Calculated properties

rhombohedral Al4GaAg2 (R-3m), substitutional Cd on the Ag site (Cd_Ag), 1 out of 8 by r2SCAN meta-GGA => substitution energy 0.5 eV
tetragonal Ni2VSi3 (P-4m2) by HSE06 hybrid DFT (remark: doubtful: it includes the strain energy of another functional's geometry) => E_f -0.3 eV atom⁻¹
Pd2LaMgGe2, thin film exposing the (10-10) face, film thickness ~8 Å, plane indexed on the ordered lattice, Pt replacing the outermost Pd atoms by HISS+SOC => DOS near EF (about ±0.2 eV) 0.328 states/eV per atom
rhombohedral AlPtBa2 (R3m) by r2SCAN meta-GGA => E_f -0.7 eV atom⁻¹
hexagonal BiCuSr (P63/mmc), (11-20)-oriented surface, 6.9 Å thick film by HSE06 hybrid DFT => calculated min. direct gap 0.494 eV
β-MoGe2 (I4/mmm) by r2SCAN meta-GGA => atomic volume 15 Å³/atom [measured: MoGe2 (Pnma): volume = 15.65 Å³/atom (diffraction)]
tetragonal ZnZr4Sb (P4/mcc), (101)-oriented surface, 4.3 Å thick film by SG4 => DOS near EF (about ±0.2 eV) 1.204 states/eV per atom
monoclinic NpSe3 (P21/m) by HSEsol => highest spin magnetic moment among all atomic sites 3.098 μB
CsCN4O2 (P-1) by DFT-LDA => calculated min. direct gap 1.226 eV
trigonal ordered ZnS0.25Se0.75 (P3m1), (11-20)-oriented surface, 9.8 Å thick film by PBEsol+D3(BJ) => electron affinity (EA) 3.7 eV
CaScPt2Al (I-4m2) by SOGGA => DOS near EF (about ±0.4 eV) 0.556 states/eV per atom
tetragonal Re4YSi2 (P42/mnm), (001)-oriented surface, 10.3 Å thick film by r2SCAN meta-GGA => E_vac − EF 4.6 eV
monoclinic ZnCu2SiSSe3 (Cm), (010)-oriented surface, 3.8 Å thick film by r2SCAN meta-GGA => electron affinity (EA) 3.5 eV
Ti2NbIn (Fm-3m), (110) surface, 11.6 Å film by r2SCAN+rVV10 => calculated VBM–CBM gap 0.0 eV
orthorhombic ordered Ba0.5Sr0.5PtTe (Imm2) by DFT (PBEsol) => polycrystalline shear modulus in the Voigt-Reuss-Hill approximation 27.06 GPa, E_Hill 71.42 GPa, frequency of the highest optical mode at Γ in the computed cell 175.8 cm⁻¹, energy of mixing ΔE_mix (reference states: BaPtTe and SrPtTe, both in space group P63/mmc) 7.706 meV/atom, νH 0.320, longitudinal wave speed cL in a polycrystal 3.382 km s⁻¹
orthorhombic WTa2Ge6 (C222), (001)-oriented surface, 13.4 Å thick film by r2SCAN meta-GGA => DOS near EF (about ±0.2 eV) 0.520 states/eV per atom
HfCo6Ge4Si2 (P312) by r2SCAN+rVV10 (remark: doubtful: the cells may differ in a second way, such as a distortion that only some of them made, so their differences needn't come from the stated change) => DOS near EF (about ±0.4 eV) 0.527 states/eV per atom
tetragonal AgRhMg6 (I4/mmm), neutral antisite Rh on the Mg sublattice (Rh_Mg) (13-fold site), calculated in a cell of 72 atoms by r2SCAN meta-GGA => DOS near EF (about ±0.4 eV) 0.354 states/eV per atom
orthorhombic Zn5Ir6Ge (Cmmm), (010)-oriented surface, 12.7 Å thick film by DFT (PBEsol) => DOS near EF (about ±0.2 eV) 0.644 states/eV per atom
monoclinic Zr4BTe4 (C2/m), substitutional Se on the Te site (Se_Te) (4-fold site), 1 out of 12 by r2SCAN meta-GGA => DOS near EF (about ±0.4 eV) 0.335 states/eV per atom
Na5HCl4 (C2/m) by SevenNet-0+D3(BJ) (machine-learned potential) => incompressibility 27 GPa
orthorhombic CsO (Cmce), (110)-oriented surface, 10.6 Å thick film by MS1 (remark: doubtful: it includes the strain energy of another functional's geometry) => surface energy σ 0.2 J/m²
rhombohedral ZrHf5N6 (R32) by r2SCAN meta-GGA => DOS near EF (about ±0.4 eV) 0.240 states/eV per atom
monoclinic InNb2Ti2 (C2/m), (010)-oriented surface, 11.1 Å thick film by HSE06 hybrid DFT => E_vac − EF 4.1 eV
ScTi2Ru3 (P4/mmm) by HISS => calculated VBM–CBM gap 0.0 eV
orthorhombic Ta2Si (Pnma) by DFT (PBEsol) => E_f -0.6 eV atom⁻¹ [measured: Ta2Si (I4/mcm): formation enthalpy = -127 kJ/mol (298 K)]
Sr7Ag3 (P63mc), Li substituting for Ag, 8.33% Li by vdW-DF-C09 => DOS near EF (about ±0.4 eV) 0.785 states/eV per atom
monoclinic ZnHg4CdS6 (Cm), (010)-oriented surface, 18.4 Å thick film by HSE06 hybrid DFT => electron affinity (EA) 4.9 eV
hexagonal AlBaGe (P-6m2), neutral Al vacancy defect (Vac_Al), calculated in a cell of 24 atoms by DFT (PBEsol) => DOS near EF (about ±0.4 eV) 0.554 states/eV per atom
orthorhombic Cu5Pt5Y2 (Pmmm), neutral H at an interstitial site (H_i), 24-site supercell, all Δμ = 0 relative to the elemental phases by optB88-vdW (remark: doubtful: it includes the strain energy of another functional's geometry) => formation energy 0.4 eV
monoclinic SnZnY2 (P21/m), (001)-oriented surface, 7.9 Å thick film by DFT (PBEsol) => DOS near EF (about ±0.2 eV) 1.245 states/eV per atom
double perovskite NbTmBa2O6, substitutional Cs on the Ba site (Cs_Ba), 1 out of 8 by DFT (PBEsol) => DOS near EF (about ±0.4 eV) 0.622 states/eV per atom, spin polarization near EF -97.71 %, M_tot per cell 9 μB, highest spin magnetic moment among all atomic sites 1.918 μB